First-principles data

compound; symmetry; case; theory; remark; result; measured
NiAs-type barium monoxide; -; uniaxial ε_[1-100] = +2.4%, ε⊥ = 0; HSE06; -; "theoretical lowest direct bandgap 3.824 eV; energy relative to the unstrained structure 4.053 meV per atom; tension-positive uniaxial stress 2.587 GPa"; unstrained BaO (NaCl type, Fm-3m): smallest direct gap = 3.98 eV (single crystal, 2 K, direct gap at X point)
NaN3; I4/mcm; -; HSE06; -; "theoretical lowest direct bandgap 4.992 eV; directionally averaged hole effective mass (harmonic mean) 1.407 mₑ"; -
PbSiO₃ (lead metasilicate); Pm-3m, cubic; ε_biax = -4.5% in the (001) plane, all other strains zero; r2SCAN; -; theoretical lowest direct bandgap 3.298 eV; -
HfZr₂Co₃Zn₃In₃; Imm2, orthorhombic; -; HSE06; -; theoretical lowest direct bandgap 0.364 eV; -
CsAuMgTe₂; Cmme, orthorhombic; (010) in-plane biaxial strain of -1.5%; PBEsol; -; theoretical lowest direct bandgap 2.052 eV; -
2H-AgInO2; P63/mmc; -; WC; -; theoretical lowest direct bandgap 0.975 eV; AgInO2 (3-layer polytype, R-3m): smallest direct gap = 3.0 eV (powder, diffuse reflectance)
K2HfCl2I4; C2/m; +2.4% uniaxial strain along [001]; evGW@r2SCAN; -; theoretical lowest direct bandgap 5.090 eV; -
GeSi₅; P3m1, trigonal; -; PBEsol; -; theoretical lowest direct bandgap 1.369 eV; -
chalcopyrite cadmium silicon phosphide; -; -; PBE0; -; theoretical lowest direct bandgap 2.681 eV; smallest direct gap = 2.75 eV (chalcopyrite, 300 K, A, B, C transitions unresolved, electroreflectance)
Sc₆ZnGeN₈; P-42m, tetragonal; -; HSE06; -; theoretical lowest direct bandgap 3.111 eV; -
CH₅NO₂; Pc, monoclinic; at p = 1 GPa; LDA; -; theoretical lowest direct bandgap 4.234 eV; -
NaNO₂ (sodium nitrite); Imm2, orthorhombic; -; LDA; -; theoretical lowest direct bandgap 2.502 eV; optical gap = 3.22 eV (77 K, optical absorption onset)
RuIn₃; P4₂/mnm, tetragonal; under uniaxial strain of +2.4% in the [110] direction; optB86b-vdW; doubtful: the gap is so narrow that the bands may be crossed or inverted; theoretical lowest direct bandgap 0.420 eV; -
ordered In₀.₂₅Al₀.₇₅P₀.₅Sb₀.₅; R3m, rhombohedral; ε_biax = +1.5% in the (0001) plane, all other strains zero; r2SCAN0; -; theoretical lowest direct bandgap 1.968 eV; -
RbRhTe₂; P-3m1, trigonal; -; B3LYP; -; theoretical lowest direct bandgap 1.986 eV; -
Cd2SnO4; Pbam; +0.75% uniaxial strain along [001]; r2SCAN; -; theoretical lowest direct bandgap 1.154 eV; -